Compound & Space group & Case & lab value & Method & Remark & Result \\
\hline
ScTlSe$_2$ & No. 166 & - & - & DFT (PBEsol) & - & mean atomic volume 25.0 A^3/atom \\
RbAg3Cl6 & Cmmm & - & - & r2SCAN meta-GGA & - & cell length a 9.301 Å; cell parameter along the b axis 13.79 Å; c lattice constant 4.102 Å; density 3.923 g/cm^3; average distance from each atom to its closest neighbor 2.541 Å \\
Pd2Co3In2 & C2/m & - & - & DFT-LDA & - & calculated band gap 0.00 eV \\
Nb$_3$Pt$_4$ & No. 139 & - & - & DFT (PBEsol) & - & formation energy -0.60 eV per atom \\
Y2GaAl & P4/mmm & - & - & PET-OMat-S (machine-learned potential) & - & elastic stiffness coefficient c$_{44}$ 60.52 GPa; ν$_H$ 0.304; longitudinal sound velocity v$_l$ (polycrystalline) 4.582 km/s; polycrystalline transverse sound velocity 2.430 km/s; Debye temperature derived from elastic moduli 284.0 K \\
Na$_2$ScTiSe$_4$ & No. 10 & - & - & LAK & doubtful: it includes the strain energy of another functional's geometry & formation energy -1.53 eV per atom \\
Au$_2$Ag$_2$Ga & No. 63 & - & - & r2SCAN meta-GGA & - & formation energy -0.07 eV per atom \\
VSCl & No. 12 & uniaxial [010] strain of -1.6% & - & rev-vdW-DF2 & - & energy relative to the unstrained structure 2.006 meV/atom; uniaxial stress (tension positive) -1.760 GPa \\
NbTa & No. 65 & with the lattice vectors of NbMo & - & DFT-LDA & - & DOS near E$_F$ (about ±0.2 eV) 1.340 states/eV per atom; mean Fermi speed 5.612 10⁵ m/s \\
sulphur dioxide & No. 41 & at p = 1.5 GPa & SO2 (Aea2) at ambient pressure: volume 18.45 Å³/atom (143 K, diffraction) & rev-vdW-DF2 & - & mean atomic volume 15.6 A^3/atom \\
TaSiGe & P3112 & -2.4% uniaxial strain along [0001] & - & PET-OMAD-S (machine-learned potential) & - & energy relative to the unstrained structure 9.146 meV/atom; uniaxial stress (tension positive) -8.255 GPa \\
ScSiGeTaO$_8$ & No. 119 & biaxial ε$_∥$ = +2.4%, (001) plane & - & r2SCAN+rVV10 & - & harmonic average of the effective mass of holes over crystal directions 2.551 mₑ \\
B$_6$NP$_4$As & No. 156 & at p = 5 GPa & - & DFT (PBEsol) & doubtful: the gap is so narrow that the bands may be inverted & effective mass of electrons 0.29 mₑ \\
V4CoNi3Si4 & Pmm2 & at 8 GPa & - & r2SCAN meta-GGA & - & mean atomic volume 12.9 A^3/atom \\
C$_{18}$H$_{12}$P$_4$ & No. 2 & at p = 2 GPa & - & HSE06+D3 & - & mean atomic volume 11.1 A^3/atom \\
Ta$_4$FeIr$_3$ & No. 139 & - & - & SevenNet-0 (machine-learned potential) & without LO-TO splitting & maximum zone-center phonon frequency (no LO-TO splitting) 178 cm-1 \\